| crystal | space group | system | functional | remark | result | expt. |
|---|---|---|---|---|---|---|
| Sc2Te3 | P21/m | - | DFT (PBEsol) | - | total magnetic moment per atom 0.00 Bohr magnetons per atom | - |
| Ba3NiO4 | R-3 | - | r²SCAN+U | - | Wulff shape elongation 1; flatness of the equilibrium crystal shape 1.24; Wulff area fraction of the main facet family 23 %; average surface energy of the equilibrium crystal shape 0.68 J m-2; energy of formation for a particle 5 nanometres in size -2.303 eV/atom; sphericity of the Wulff shape 0.93 | - |
| Nb4CH3S8 | R3m, #160 | - | vdW-DF3-opt2 | - | average volume per atom 18.1 Å^3/atom | - |
| α-ZnAl2S4 | - | - | DFT (r2SCAN) | - | hydrogenic donor ionization energy E_D 61.6 meV; effective Bohr radius of a hydrogenic donor 11.1 Å; total (electronic + ionic) dielectric constant ε_0 for screening of a point charge 10.5 | - |
| Ge1 N2 Zn1 | P-4m2, #115 | - | DFT (r2SCAN) | - | average volume per atom 11.3 Å^3/atom | Ge1 N2 Zn1 (Pna21): volume = 11.40 Å³/atom (diffraction) |
| B6 Cs1 Hf12 S24 Sc16 | P2/m, #10 | - | r²SCAN+rVV10 | - | E_f -1.81 eV/atom | - |
| Ca3SnSe4 | Pm-3m | - | r²SCAN+rVV10 | - | E_f -1.86 eV/atom | - |
| KAg3GaTa3O12 | P21/m | - | DFT (r2SCAN) | - | E_f -2.07 eV/atom | - |
| Cu1 K1 S1 Se3 Ti1 Zn1 | P1, #1 | - | DFT (r2SCAN) | - | total magnetic moment per atom 0.00 Bohr magnetons per atom | - |
| Cu1 K1 S1 | Pnma, #62 | (100) facet | DFT (r2SCAN) | - | surface formation energy 0.19 J m-2 | - |
| Hf12 Mo4 N24 Sc7 Ti1 | P1, #1 | (10-2) facet | DFT (r2SCAN) | - | surface formation energy 2.18 J m-2 | - |
| Ba2 C12 K3 La3 Pt4 Zn4 | P3m1, #156 | - | r²SCAN+rVV10 | - | E_f -0.42 eV/atom | - |
| K2HfO3 | Immm | O vacancy | the study of a defect (r²SCAN+rVV10, against HSE06's band edges) | - | ΔE_f of the defect at midgap under optimal growth conditions for its formation -0.29 eV | - |
| SrAl2Si3S10 | P4/mcc | - | DFT (r2SCAN) | - | shear modulus μ 15 GPa; Young modulus 37 GPa | - |
| K3 O4 V1 | Pnma, #62 | - | DFT (r2SCAN) | - | B_0 31 GPa | - |
| anticotunnite Na2S | - | - | hybrid DFT (HSE06) | - | theoretical energy band gap 3.23 eV | - |
| Cu1 Pd2 | I4/mmm, #139 | (103) facet | DFT (r2SCAN) | - | surface formation energy 1.57 J m-2 | - |
| LiIn2Ga2As3Se2 | I-4m2 | - | r²SCAN+rVV10 | - | average volume per atom 24.9 Å^3/atom | - |
| Mg4 S5 Zn1 | P2/m, #10 | (101) facet | r²SCAN+rVV10 | - | surface formation energy 0.67 J m-2 | - |
| B1 C16 Ga15 Ti1 V47 | P1, #1 | - | DFT (r2SCAN) | - | total magnetic moment per atom 0.00 Bohr magnetons per atom | - |
| Ba2 S4 Sn1 | P2_1/c, #14 | - | r²SCAN+rVV10 | - | crystallographic density D_x 4.31 g/cm^3; decomposition energy ΔE_d (compound minus competing phases) -4 meV atom⁻¹; cohesive energy per atom 4.57 eV/atom | density = 4.09 g/cm³ (α, monoclinic, directly measured density) |
| half-Heusler YPdSb | F-43m, #216 | - | DFT (r2SCAN) | - | B_0 96 GPa | - |
| Zn11Fe6Ti6O32 | C2/m | - | r²SCAN+U | - | crystallographic density D_x 5.13 g/cm^3; decomposition energy ΔE_d (compound minus competing phases) 14 meV atom⁻¹ | - |
| B2 Dy1 Ru1 | Pnma, #62 | neutral dysprosium monovacancy | DFT (r2SCAN) | 4f moments left out | vacancy-induced change in total magnetic moment 0.00 μB | - |
| In2 Pb4 Sr1 | P-1, #2 | - | DFT (r2SCAN) | - | total magnetic moment per atom 0.00 Bohr magnetons per atom | - |
| Al1 Mo1 O4 Zn1 | P-4m2, #115 | - | DFT (r2SCAN) | - | ε_∞ (r2SCAN) 4.86 | - |
| NiOs15As32 | C2/m | - | hybrid DFT (HSE06) | - | theoretical energy band gap 1.16 eV | - |
| Ag3 Li1 O12 Ta4 | Pm, #6 | - | DFT (r2SCAN) | - | average volume per atom 11.9 Å^3/atom | - |
| Li12CH16 | I-43m, #217 | face: (1 0 0) | a learned potential, on slabs that it relaxed and DFT didn't | - | area-weighted surface energy of the Wulff shape (MLIP-relaxed slabs, no DFT relaxation) 0.17 J m-2; percentage area of the dominant form in the equilibrium habit, from slabs optimised with a machine-learned interatomic potential and not DFT 100 %; Wulff shape flatness (MLIP-relaxed slabs, no DFT relaxation) 1; elongation of the equilibrium crystal shape from slabs relaxed with a machine-learned potential rather than DFT 1; sphericity Ψ of the Wulff construction from slabs optimized with a machine-learned interatomic potential and not with DFT 0.81; relative area of the {100} form in the equilibrium morphology (slabs optimised with a machine-learning force field, not by DFT) 100 % | - |
| Gd1 O16 W1 Zr6 | I-4m2, #119 | - | DFT (r2SCAN) | - | E_f -3.49 eV/atom | - |
| O1 S3 Si1 | P3_1, #144 | - | hybrid DFT (HSE06) | - | theoretical energy band gap 3.64 eV | - |
| SrLa2O4 | R-3m | (0001) surface | r²SCAN+rVV10 | - | surface formation energy 0.90 J m-2 | - |